| Compound | Symmetry | System | Theory | Result | measured |
|---|---|---|---|---|---|
| farringtonite-type Co3P2O8 | P21/c | - | PBE+U | volume 12.7 Å³/atom | volume 11.17 Å³/atom (diffraction) |
| WMoN2 | #164 | +3.6% biaxial strain in the (0001) plane, other dimensions held | PBE+rVV10L | density of states within about 0.2 eV of the Fermi level 0.487 states/eV per atom; mean Fermi velocity 6.645 10⁵ m/s; energy relative to the unstrained cell 60.46 meV/atom; mean in-plane stress, positive in tension 24.57 GPa | - |